(0001)-oriented beta-Si₃N₄ surface, film 5.9 angstroms in thickness / HSE06@PBE / theoretical band gap: 3.64 eV [lab value: bulk Si3N4 (amorphous): band gap 5.0 eV (stoichiometric)]
Pd₄Se in P4̄2₁c / DFT (PBEsol) / theoretical band gap: 0.00 eV [lab value: band gap 0 eV (a metal, no gap)]
ε-TaN in P6̄2m / DFT (r2SCAN) / theoretical band gap: 0.00 eV [lab value: band gap 0 eV (ε, hexagonal, a metal, no gap)]
Pb₃GeSSeTe₂ in Pmm2 / DFT (PBE) / theoretical band gap: 0.56 eV
(110)-oriented B2 CoTi surface in Pm3̄m, film 10.5 angstroms in thickness / DFT (r2SCAN) (remark: doubtful) / theoretical band gap: 0.00 eV [lab value: bulk CoTi (Pm-3m): band gap 0 eV (a metal, no gap)]
(001)-oriented SiGe surface in C2/m, H-passivated thin film, t = 6.7 Å / DFT (r2SCAN) / theoretical band gap: 1.72 eV [lab value: Si0.5Ge0.5 (alloy, amorphous): optical gap 1.43 eV (film, hydrogenated a-Si,Ge:H, about 50 at.% Ge, magnetron sputtered, Tauc plot)]
Ge₄Se₃S in Pm / GW (G₀W₀@PBE) / theoretical band gap: 1.04 eV [lab value: GeS0.25Se0.75 (alloy, Pnma): band gap 1.27 eV (nanostructure, diffuse reflectance)]
(112̄0)-oriented Ga₃AlN₄ surface in P3m1, film 7.9 angstroms in thickness / DFT (LDA) / theoretical band gap: 1.90 eV [lab value: Al0.25Ga0.75N (alloy): optical gap 4.2 eV (film, nanostructure, 10 K, approximate absorption edge, waveguide layer in GaN quantum dot heterostructure, photoluminescence excitation)]
Zr₄Nb₂SiCN₄ in Cm / DFT (PBEsol) / theoretical band gap: 0.00 eV
(112̄0)-oriented Li₃As surface in P6/mmm, film 11.3 angstroms in thickness / r2SCAN+D3(BJ) / theoretical band gap: 1.15 eV
Hf₄S₅Se₃ in Cm / HSE06@PBE / theoretical band gap: 1.60 eV
(112̄0)-oriented α-GeTe surface, film 8.3 angstroms in thickness / DFT (LDA) / theoretical band gap: 0.62 eV [lab value: bulk GeTe (R3m): optical gap 0.8 eV (crystalline, approximate absorption edge, probably Burstein-shifted above the true gap)]